With WC, we obtain for monoclinic Ni4AuIn (C2/m) (under 5 GPa) a density of states within about 0.2 eV of the Fermi level of 1.203 states/eV per atom. With PET-OMat-S (machine-learned potential), we obtain for tetragonal Y2Mn3RuSi4 (P-4m2) an energy of formation of -0.7 eV/atom. With vdW-DF2, we obtain for triclinic Cu3AgAl3 (P1) (42% unlike-species pairs, P1 ordering) a density of states within about 0.4 eV of the Fermi level of 0.302 states/eV per atom. Calculations on hexagonal NaAs4N3O6 (P6/mmm) with DD-r2SCANH yield a calculated smallest direct gap of 5.595 eV and a median energy of the optical transitions of 9.818 eV. Calculations on NpAl2 (Fd-3m) with DFT-LDA yield an energy of formation of 0.1 eV/atom. Calculations on rhombohedral Mg3Hg4STe6 (R3m) with PET-OMAD-S (machine-learned potential) (remark: without LO-TO splitting) yield a top optical phonon of 265 cm-1. Calculations on monoclinic Pt2TiTeSe5 (Cm) with WC yield a volume of 22 Å³/atom. Calculations on KNi2Se2 (I4/mmm) (on the lattice of KNi2S2) with GGA-PBEsol yield a calculated band gap of 0.0 eV. When unstrained KNi2Se2 (I4/mmm) is measured, the band gap is 0 eV (a metal, no gap). Calculations on PdV2Se6 (C2/m) with r2SCAN+D3(BJ) yield a volume of 20 Å³/atom. With PET-OMat-S (machine-learned potential), we obtain for VCr5RhNi (Pmm2) a bulk modulus of 211 GPa. With rev-vdW-DF2, we obtain for monoclinic PNO2Br6 (C2/m) (remark: doubtful: the gap is so narrow that the bands may be inverted) a mean electron mass of 6.65 m_e. Calculations on monoclinic Cu3AgZn (C2/c) with HSE yield a density of states within about 0.2 eV of the Fermi level of 0.227 states/eV per atom. Calculations on orthorhombic Ta5C6 (Cmmm) (cell parameters taken from Ta5B6) with GGA-PBEsol yield a calculated band gap of 0.0 eV. Calculations on rhombohedral Sn2GeSi (R-3m) (under biaxial strain of +2.4% in the (11-20) plane) with PET-OMat-S (machine-learned potential) yield a volume of 30 Å³/atom. Calculations on CsCl-type LaIn with HSEsol+SOC yield an elastic constant C44 of 47.08 GPa, a Poisson's ratio (Hill average) of 0.295, a longitudinal speed of sound in a polycrystal of 3.586 km/s, a transverse speed of sound in a polycrystal of 1.934 km/s and an elastic Debye temperature of 207.3 K. With rMS-RPBEl, we obtain for rhombohedral Hf2Mg2C (R-3m) (cell parameters taken from Hf2In2C) a density of states within about 0.2 eV of the Fermi level of 0.414 states/eV per atom. With optB88-vdW, we obtain for orthorhombic La2WO6 (Pmn2_1) a hole mass (harmonic mean over directions) of 3.462 m_e. With PET-OMat-S (machine-learned potential), we obtain for trigonal HfAl2C2 (P3m1) a lowest optical phonon at the zone centre (negative if imaginary) of -42.57 cm⁻¹. Calculations on monoclinic CrAgTe4 (P2/m) with MACE-MPA-0 (machine-learned potential) yield a volume of 29 Å³/atom. With MS-B86bl, we obtain for tetragonal AuZrP2 (P4/nmm) a density of states within about 0.2 eV of the Fermi level of 0.353 states/eV per atom. Calculations on orthorhombic LaTaN2O (Fmmm) (uniaxial [100] strain of +1.5%) with r²SCAN yield a longest distance from O to its first shell of neighbours of 2.065 Å and a mean transverse strain of -0.311 %. With GGA-PBEsol, we obtain for TaWCr2C4 (C2/m) (on the lattice of TaWV2C4) a calculated band gap of 0.0 eV. With HSE, we obtain for orthorhombic InGa3Al2N6 (C222) (under biaxial strain of -3% in the (001) plane) a calculated smallest direct gap of 3.134 eV. With HSE, we obtain for orthorhombic Mg3Y3Hg3TlIn2 (Imm2) a calculated band gap of 0.0 eV.